First-principles data

According to DFT (PBE), Li4TeO5 in P-1 has an E_form of -1.7 eV per atom.

At the r2SCAN meta-GGA level, Zr5Ir8Pt2Cu5 in P4/m, No. 83 shows an E_form of -0.7 eV per atom.

According to r2SCAN meta-GGA, YNi4CuP3 in Cmcm, No. 63 has an E_form of -0.7 eV per atom.

Measurements on NaRhO2 (R-3m) find a volume of 10.75 Å³/atom (diffraction). At the DFT (PBE) level, NaRhO2 in R-3m, No. 166 shows a cell volume per atom of 11 Å3/atom.

According to r²SCAN+rVV10, BaLa2S4 in I-42d, No. 122 has a cell volume per atom of 25 Å3/atom.

In experiments on TlF3 (Pnma), the density is 8.65 g/cm³ (298 K). At the r2SCAN meta-GGA level, TlF3 in R-3c, No. 167 shows a mass per unit volume of 6.92 g cm⁻³, a ΔE vs. competing phases of 36 meV/atom and a cohesive energy (E_coh) of 3.15 eV per atom.

According to r2SCAN meta-GGA, NiMnSe2 in R3m, No. 160 has a mass per unit volume of 6.25 g cm⁻³, a ΔE vs. competing phases of 119 meV/atom and a cohesive energy (E_coh) of 3.75 eV per atom.

According to HSE06 hybrid DFT, ordered Cs0.5K1.5O in R-3m, No. 166 has a cell volume per atom of 26 Å3/atom.

At the r²SCAN+U level, RbVTcO5 in C2/c, No. 15 shows an E_form of -2.1 eV per atom.

According to r²SCAN+U with independent particles and HSE06's gap, at 400 nm, Mg2CoO3 in Immm, No. 71 (gap: HSE06, wavelength: 400, thickness: 500) has an index of refraction at λ = 400 nm (if hν is below the direct bandgap) of 1.90 and a birefringence at 400 nm (if below the direct band gap) of 0.043.

At the r2SCAN meta-GGA level, SrAgGe in P-6m2, No. 187 shows a cell volume per atom of 25 Å3/atom.

According to r2SCAN meta-GGA, ZrTaNi in Pnma, No. 62 has an E_form of -0.2 eV per atom.

At the HSE06 hybrid DFT level, AgAuBr4 in C2/c, No. 15 shows a theoretical lowest direct bandgap of 1.58 eV.

At the r²SCAN+rVV10 level, La4Y2Pb2C in I4/mmm shows a cell volume per atom of 28 Å3/atom.

At the HSE06 hybrid DFT level, Tl2Lu2SnS5 in R3m, No. 160 shows a theoretical lowest direct bandgap of 1.86 eV.

At the r²SCAN+U level, Na3VNF5 in P-1, No. 2 shows a cell volume per atom of 14 Å3/atom.

According to r2SCAN meta-GGA, Ti6Nb2N in P-3m1 has an E_form of -0.4 eV per atom.

According to HSEsol, CsYSiS4 in P212121, No. 19 has an E_form of -1.6 eV per atom.

At the r2SCAN meta-GGA level, Mn3FeSb4 in C2/m, No. 12 shows a mass per unit volume of 7.01 g cm⁻³, a ΔE vs. competing phases of 40 meV/atom, a cohesive energy (E_coh) of 3.20 eV per atom and a N(E_F) of 0.41 per eV per atom.

Experimentally, PbHfO3 (Pbam) has a volume of 14.10 Å³/atom (100 K, diffraction). According to DFT-LDA, PbHfO3 in R3c, No. 161 (compare: mixture) has a volume in the local-density approximation of 13.58 Å3/atom and an E_f (LDA) of -2.815 eV per atom.

According to r²SCAN+rVV10, RuReCl7 in C2, No. 5 has a mass per unit volume of 3.82 g cm⁻³, a ΔE vs. competing phases of 11 meV/atom and a cohesive energy (E_coh) of 3.51 eV per atom.

According to r²SCAN+rVV10, CsMnPO4 in Pna21, No. 33 has a cell volume per atom of 17 Å3/atom.

When CsH2AsO4 (I-42d) is measured, the density is 3.53 g/cm³ (single crystal). At the r2SCAN meta-GGA level, ferroelectric CsH2AsO4 shows a mass per unit volume of 3.55 g cm⁻³, a ΔE vs. competing phases of -29 meV/atom and a cohesive energy (E_coh) of 3.92 eV per atom.

At the r2SCAN meta-GGA level, Y4InN5 in R-3m, No. 166 shows a magnetization M of 0.0 Bohr magnetons per atom.

At the a fit to the RPA's screening (on r²SCAN's bands) level, LiAgI2 in I41/amd, No. 141 shows an inverse screening length μ of 1.20 Å⁻¹.

At the r²SCAN+rVV10 level, MgV2N4 in R-3m, No. 166 shows a mass per unit volume of 3.64 g cm⁻³, a ΔE vs. competing phases of 228 meV/atom and a cohesive energy (E_coh) of 5.32 eV per atom.

At the HSE06 hybrid DFT level, CuAlSiTe4 in I-4 shows a theoretical bandgap of 1.1 eV.

At the r2SCAN meta-GGA level, B2 LuAu in Pm-3m (element: H) shows an average binding energy of interstitial H of -0.02 eV per atom, a ΔV/V_0 on H insertion of 23.5 %, a number of H atoms inserted per formula unit of 2, a decomposition energy after filling with hydrogen (negative if stable) of 252 meV/atom and a hydrogen-induced volume expansion per H atom of 5.1 Å3.

According to r²SCAN+rVV10, CsMn4As3 in P-3m1, No. 164 has a maximum on-site magnetic moment of 4.08 μ_B, a net magnetization of 0.00 T and an energy gain of the FM state over the most stable alternative spin configuration of -311 meV per magnetic atom.

At the DFT (PBE) level, Y2RuIrGa2 in Pmc21, No. 26 shows a shear modulus G of 23.1 GPa and a Young's modulus of elasticity of 65 GPa.

At the DFT (PBE) level, SrY2O4 in Cmcm, No. 63 shows an E_form of -3.3 eV per atom.

In experiments on FePt3 (Pm-3m), the density is 18.42 g/cm³ (isoferroplatinum, calculated from X-ray cell). According to DFT (PBE), L12 FePt3 in Pm-3m has a mass per unit volume of 17.88 g cm⁻³, a ΔE vs. competing phases of -95 meV/atom, a cohesive energy (E_coh) of 5.60 eV per atom and a N(E_F) of 0.90 per eV per atom.